Calculated properties

We ran DFT-PBE on LaInBi [I41md] and found that its formation enthalpy is -0.48 eV per atom.

We ran DFT-r2SCAN on a two-dimensional (2D) nanosheet of HfSnSe4 and found that its work function is 6.00 eV.

When TaMo [Cmmm] (+3.6% shear strain between [100] and [010]) is calculated with EAM (force field) (remark: without LO-TO splitting), the ω_max(Γ) is 224 cm⁻¹.

When TaW6 [C2/m] (-1.2% biaxial strain parallel to (001)) is calculated with DFT-PBEsol (remark: doubtful: the k-mesh, or the interpolation on it, may be too coarse), the near-Fermi-level density of states (DOS, window half-width ≈ 0.2 eV) is 0.400 states/eV per atom.

We ran vdW-DF-cx on L12 Ni3Pt [Pm-3m] and found that its calculated energy band gap is 0.00 eV.

We ran PW91 on AuIn3 [I4/mmm] (remark: doubtful: it includes the strain energy of another functional's geometry) and found that its formation enthalpy is 0.00 eV per atom.

When MgCu2 [Fd-3m] is calculated with RPBE, the lowest zone-center optical phonon frequency (negative if imaginary) is 96.56 cm⁻¹.

We ran DFT-PBE on LiCuMn2O4 [P-1] and found that its formation enthalpy is -1.46 eV per atom.

As measured, SiO2 (amorphous, vitreous silica) has a static permittivity of 4. We ran DFT-PBE on SiO2 (silica) [I41/amd] and found that its low-frequency dielectric constant is 9.8.

When CdCl2-type CdBr2 [R-3m] is calculated with PBE+D3, the volume is 29.6 A^3/atom.

In the lab, BP (F-43m) shows a smallest direct gap of 4.25 eV (film, photo- and electroreflectance). We ran DFT-HSE06 on zinc blende boron phosphide [F-43m] and found that its calculated lowest direct band-gap energy E_dir is 4.357 eV.

We ran DFT-r2SCAN on PbBeSSe [Pmm2] and found that its volume is 24.4 A^3/atom.

When TiRuSi [Pnma] is calculated with DFT-PBEsol, the formation enthalpy is -0.85 eV per atom.

We ran DFT-PBE on BaPbTiSnO6 [P42/mmc] (uniaxial strain ∥ [001]: -2.4%) (remark: doubtful) and found that its hole effective mass (harmonic mean over directions) is 1.780 m_0.

When KBiGe2O6 [I-42m] is calculated with HSEsol, the calculated lowest direct band-gap energy E_dir is 2.638 eV.

When SnSi7 [Cm] is calculated with DFT-HSE06, the calculated energy band gap is 0.79 eV.

We ran MACE-MPA-0 (machine-learned potential) on MoCoNi [I4mm] (remark: without LO-TO splitting) and found that its ω_max(Γ) is 212 cm⁻¹.

We ran PET-OMat-S (machine-learned potential) on Cs2SnI6 [Fm-3m] (-0.75% uniaxial strain along [111]) and found that its E_strained − E_unstrained is 0.085 meV/atom and its uniaxial stress (+ tensile, − compressive) is -0.078 GPa.

When BiSeCl (bismuth selenochloride) [Pnma] is calculated with HSE06@PBE, the calculated energy band gap is 2.33 eV.

When Ba3TaTi2O9 [P4/mmm] (+1% biaxial strain parallel to (001)) is calculated with DFT-PBEsol, the near-Fermi-level density of states (DOS, window half-width ≈ 0.4 eV) is 0.187 states/eV per atom, the E_strained − E_unstrained is 2.715 meV/atom and the average in-plane stress (tensile positive) is 3.606 GPa.

When In4N3As [Amm2] is calculated with DFT-PBE, the maximum distance from As to its first-shell neighbors is 2.534 Å.

We ran SCAN on Nb2S5 [Pmmn] (P = 4 GPa) and found that its near-Fermi-level density of states (DOS, window half-width ≈ 0.4 eV) is 0.264 states/eV per atom.

Experiment gives Mo (Im-3m) a volume of 15.58 Å³/atom (diffraction). We ran optB88-vdW on Mo (molybdenum) and found that its volume is 15.8 A^3/atom.

We ran DFT-HSE06 on Hf3ZrO8 [Amm2] and found that its calculated energy band gap is 6.10 eV.